Computed values

When V_{P}^× (next to 1 Nb and 5 Ta) in Ta3NbP4 [Imm2] (relative to the pure elements, supercell of 32 atoms) is calculated with hybrid DFT (HSE06) (remark: doubtful: it includes the strain energy of another functional's geometry), the formation energy E_f is 4.7 eV.
When La3LuTe2SeS [Pm] is calculated with DFT (PBEsol), the longitudinal sound speed in the polycrystalline material is 4.026 km s⁻¹, the polycrystalline transverse sound velocity is 2.147 km s⁻¹ and the elastic Debye temperature θ_D is 236.3 K.
We ran hybrid DFT (HSE06) on the (110) surface of AlSb [P4_2/mnm] (d_slab = 13.3 Å) and found that its avg. NN distance r_NN is 2.641 Å, its vertical distance between the film's topmost and bottommost nuclei is 10.96 Å and its minimum nearest-neighbour distance is 2.605 Å.
When the (010) surface of WAs2 [C2/m] (6.6 Å film) is calculated with DFT (PBEsol), the work function φ is 4.8 eV.
Experimentally, ZnSiO3 (C2/c) has a volume of 11.05 Å³/atom (diffraction). We ran optB88-vdW on ilmenite-type ZnSiO3 [R-3] and found that its cell volume per atom is 9 Å^3/atom.
When Ga_{Co} in FeCoHfSi2 [I-4m2] (1/5 substitution) is calculated with optPBE-vdW, the electronic DOS in a window of about ±0.4 eV centered on the Fermi energy is 0.600 states/eV per atom.
We ran r2SCAN+D3(BJ)-ATM on a freestanding sheet of Mo3VSe7Te [Cm] (1-layer) (remark: doubtful) and found that its work function φ is 5.6 eV.
When In_{Al} (2-fold site) in FeAl5 [I4/mcm] (1/40 substitution) is calculated with r2SCAN+SOC, the ΔE_sub is 1.0 eV.
We ran r2SCAN+SOC on the (100) surface of Ta6WC7 [C2/m] (d_slab = 9.8 Å) and found that its electronic DOS in a window of about ±0.2 eV centered on the Fermi energy is 0.372 states/eV per atom.
When Ta2WTe4S2 [Cm] is calculated with PET-MAD-S 1.6 (machine-learned potential) (remark: doubtful: it includes the strain energy of another functional's geometry), the E_form is -0.5 eV per atom.
We ran DFT (LDA) on the (110) surface of CoNi2Cu [P4/mmm] (5.2 Å film) (remark: doubtful: it includes the strain energy of another functional's geometry) and found that its surface energy σ is 3.2 J m-2.
We ran DFT (r2SCAN) on O_{i}^× in MgHgSe2 [Pmn2_1] (relative to the pure elements, supercell of 32 atoms) and found that its formation energy E_f is -0.8 eV.
We ran revTPSS on Si substituting for Al in InAlO2 [R-3m] (1 in 7) and found that its calculated energy of the lowest unoccupied state relative to the highest occupied state is 0.000 eV.
When AlB2-type ScB2 [P6/mmm] is calculated with optB88-vdW, the electronic DOS in a window of about ±0.4 eV centered on the Fermi energy is 0.299 states/eV per atom.
When CdHg4Zn3S8 [P3m1] is calculated with DFT (LDA), the calculated energy of the lowest unoccupied state relative to the highest occupied state is 0.000 eV.
When a neutral Ti vacancy (site 1 of 2) in Ti3Ta3Si4 [C2] (30-atom cell, from the pure elements) is calculated with PET-OMAD-S (machine-learned potential), the formation energy E_f is 3.7 eV.